DFT results

La2ZnSi (space group P21/m), (010) surface, 8.2 Å film / r2SCAN meta-GGA / calculated band-gap energy: 0.0 eV
Ag7Al3 (space group P-1), (001) surface, 14.0 Å film / HSE06 hybrid DFT / calculated band-gap energy: 0.0 eV
monoclinic Fe₂Pd₈Ag (space group No. 12), (100) surface, 6.6 Å thick layer / HSE06 hybrid DFT / calculated band-gap energy: 0.0 eV
tetragonal Be₂SnSiP₄ (space group No. 82), (100) surface, 13.1 Å thick layer / HISS / calculated band-gap energy: 0.2 eV
monoclinic TaW₄S₈Se₂ (space group No. 8) / r2SCAN+D3(BJ)-ATM / calculated band-gap energy: 0.0 eV
rhombohedral Sc₄IrCu₂In (space group No. 166) / HSE06 hybrid DFT / calculated band-gap energy: 0.0 eV
cubic ZrB₁₂ (space group No. 225) / sX-LDA / calculated band-gap energy: 0.0 eV; vs measured: band gap = 0 eV (a metal, no gap)
AuSbS2 (space group P-1), (010) surface, 11.6 Å film / HSE06 hybrid DFT / calculated band-gap energy: 1.5 eV
Zr3Te (space group P4/mmm), (110) surface, 10.5 Å film / HSE06 hybrid DFT / calculated band-gap energy: 0.0 eV
trigonal CaMg₂S₃ (space group No. 164), (10-10) surface, 9.8 Å thick layer / HSE06 hybrid DFT / calculated band-gap energy: 1.7 eV
trigonal Li₂Nb₂Se₃S (space group No. 156), (11-20) surface, 5.2 Å thick layer / HSE06 hybrid DFT / calculated band-gap energy: 0.7 eV
tetragonal FeAlGe (space group No. 129), (001) surface, 5.5 Å thick layer / PBEsol+DMFT / calculated band-gap energy: 0.0 eV